We ran r2SCAN+rVV10 on CuGeSiP3 (space group Cc) and found that its formation enthalpy is -0.20 eV per atom.

We ran HSE06 on NaRa3Ti5Ta3O21 (space group Cmc21) and found that its theoretical band gap Eg is 3.78 eV.

When dimorphite (tetraarsenic trisulfide) is calculated with r2SCAN+D4, the mass density is 3.49 g/cm³ and the energy relative to competing phases is 13 meV/atom. When As4S3 (Pnma) is measured, the density is 3.58 g/cm³ (dimorphite (II), natural mineral).

We ran r2SCAN on Pr2Pd12As7 (space group P-3) (remark: 4f moments left out) and found that its total magnetic moment per atom is 0.00 μB/atom.

When the (10-14) face of TiCrC2 (space group R-3m) (NM calculation) is calculated with PBEsol, the E_vac − EF is 4.15 eV.

We ran r2SCAN on LiZnF3 (space group R3c) and found that its G is 38 GPa and its Young's modulus (Y) is 99 GPa.

When Mg2VO3 (space group I4/mmm) is calculated with r2SCAN+U, the G is 125 GPa and the Young's modulus (Y) is 303 GPa.

When HgP2 (space group P-3m1) is calculated with HSE06, the theoretical minimum direct band gap is 0.53 eV.

When CrGeSe3 (space group R-3) is calculated with Boltzmann equation in r2SCAN+rVV10, the fractional contribution of intermode tunnelling to κph at T = 300 K from the phonon Boltzmann equation in r2SCAN is 1.00 % and the mode-averaged phonon linewidth normalized by frequency at 300 K in r2SCAN with van der Waals corrections is 0.7 %.

We ran r2SCAN on Ti4V3 (space group R-3m) and found that its formation enthalpy is 0.01 eV per atom.

We ran r2SCAN+rVV10 on Li2SnSe3 (space group Cmc21) and found that its V/N is 25.2 Å^3/atom. Experimentally, Li2SnSe3 (Cc) has a volume of 25.08 Å³/atom (173 K, diffraction).

We ran r2SCAN on ScTiN2 (space group I4_1/amd) (spin-orbit: if heavy) and found that its electrical resistivity due to phonon scattering at 300 K in the direction of highest conductivity (r²SCAN plus any spin-orbit coupling correction) is 21.22 μΩ·cm, its r2SCAN electrical resistivity anisotropy ratio (max/min, including any SOC correction) is 1.30, its r2SCAN Ziman electron-phonon resistivity at 77 K, SOC-corrected where applicable is 1.56 μΩ·cm, its temperature coefficient of the phonon-limited resistivity at 300 K (r2SCAN, with any spin-orbit correction) is 0.453 % per K, its Drude relaxation time at 300 K is 7.08 fs and its intraband plasma energy at the r2SCAN level is 5.48 eV.